Calculated properties

Formula  Space group  Case  Method  Remark  Result  lab value
KSrFe4As4  P4/mmm  (001) surface  PET-MAD  -  MLIP transition-state energy for N2 dissociation on MLIP-relaxed structures 3.65 eV; non-dissociative N2 adsorption energy for structures optimised and evaluated with a machine-learning interatomic potential -0.26 eV; co-adsorption energy of neighbouring N2 fragments from a machine-learning interatomic potential at its own optimised geometries 3.32 eV  -
YCo2B2  I4/mmm, no. 139  -  r²SCAN  -  total magnetic moment per atom 0.0 Bohr magnetons per atom  -
Tl2AgTaTe4  I-42m, no. 121  -  HSE06  -  theoretical VBM–CBM gap 1.1 eV  -
Tm6Cu16Al7  Fm-3m, no. 225  -  r²SCAN  -  density 8.25 g cm⁻³; energy relative to the most stable decomposition products -15 meV per atom; DOS at the Fermi level 0.45 per eV per atom  -
CuGaSe2:Be ([Be] = 10^19.5 cm⁻³, growth temperature 950 °C, anion share 0.7, Cu share 1)  -  -  Ours   (r2SCAN)  -  log10 of the free hole concentration p in cm⁻³ 20.91; common logarithm of the compensating charge per cubic centimetre 17.76; μ − μ_sat -0.449 eV  -
FeGe2  I4/mcm, no. 140  -  r²SCAN  -  largest site-resolved magnetic moment 2.08 μB; Js 0.00 T; absolute DOS spin polarization at EF 0.0 %; FM stabilisation energy against the most favourable competing order -68 meV per magnetic atom  ordered moment 1.2 μB (tetragonal Al2Cu type, for Fe)
Rh contact on Si(110) with 3 monolayers of AlP in between  -  -  Ours   (PBE)  -  electron injection barrier 1.01 eV; log10 of the density of states at midgap 13.14 per eV and cm²; work of separation 1.98 J m-2  -
TiN: the TiN(001) surface with 1 O, 1 Si, 2 Ti and 2 H added, and 1 N removed, structure 045fa3  -  -  Ours   (PBEsol)  -  energy relative to the initial configuration 1.89 eV  -
GaN–AlN alloy (15% AlN) doped with Sr to 10^15.3 cm⁻³, grown at 1250 °C, anion share 0.9 and a hydrogen partial pressure of 10^0 bar, with a post-growth anneal at 800 °C  -  -  VASP (PBEsol)  hydrogen from H2 or its compound with the anion, whichever gives it the lower chemical potential  EA − EV 0.565 eV  -
LiMgInF6  P312, no. 149  -  r²SCAN  -  theoretical VBM–CBM gap 6.0 eV  -
YNiSi2 (131) surface  Cmcm, no. 63  -  r²SCAN  -  adsorption energy of intact CH4 (r²SCAN) -0.21 eV; final-state energy for CH4 dissociation onto adjacent sites (r2SCAN) 0.19 eV  -
CsYBe4N4 (001) surface  P4/nbm, no. 125  -  r2SCAN+rVV10  -  ionization potential (IP) 1.3 eV  -
V-phase Sc2AlSi2 (100) surface  -  -  r²SCAN  -  E_surf 1.4 J m-2  -
FeSb2  Pnnm, no. 58  -  r²SCAN  -  density 7.84 g cm⁻³; energy relative to the most stable decomposition products 72 meV per atom; E_coh 3.18 eV atom⁻¹; DOS at the Fermi level 0.20 per eV per atom  density 8.27 g/cm³ (marcasite, from X-ray cell)
Tl2SrXeS2  R-3m, no. 166  vacancy on the S sublattice (VS)  r2SCAN+rVV10, against HSE06's band edges  -  depth of the donor charge transition level from the CBM 1.27 eV; acceptor level above the VBM 2.60 eV; ionization energy of the deepest defect level, measured from the nearer band edge 1.27 eV  -
Ba3AlSnF5  P6_3mc, no. 186  element: F, temperature: 800, vacancies: 0  PET-MAD, by classical dynamics  -  F diffusion activation energy Ea (defect-free crystal, universal MLIP MD) 0.74 eV  -
CuAlS2  Pmc2_1, no. 26  -  HSE06+D3  -  total magnetic moment per atom 0.0 Bohr magnetons per atom  -
BiCoO3  Pnma, no. 62  -  r2SCAN+U  -  density 8.90 g cm⁻³; energy relative to the most stable decomposition products 101 meV per atom  -
NaGaF4  C2, no. 5  element: Na, temperature: 600, vacancies: 2  PET-MAD corrected by r2SCAN, by classical dynamics  an upper limit  log10 of the Na tracer diffusion coefficient (or its upper bound) at 600 K with 2% Na vacancies, from MD with a DFT-corrected potential -6.72 cm²/s; logarithm of the sodium ion conductivity (or its upper limit) at 600 K with 2% vacancies on the sodium sublattice -2.20 log₁₀ of S/cm  -
wurtzite MgTe  P63mc  -  HSE06  -  theoretical VBM–CBM gap 3.3 eV  band gap 3.49 eV (β, wurtzite, direct)
palladium deposited on the (100) surface of rhodium at 570 K and 70 monolayers per second  -  -  PBE hop and exchange barriers with kinetic Monte Carlo  -  fraction of atoms exchanged into the seed layer 0.0 %  -
Ba2ZnCl6  Pc, no. 7  -  r2SCAN+rVV10  -  total magnetic moment per atom 0.0 Bohr magnetons per atom  -
Si grown at 1200 °C and doped with Tl to 10^16 cm⁻³  -  -  Ours   (r2SCAN)  an upper limit  common logarithm of the compensating charge per cubic centimetre 12  -
Ba2Zn  I4/mmm  -  r2SCAN+rVV10  -  E_f -0.1 eV atom⁻¹  -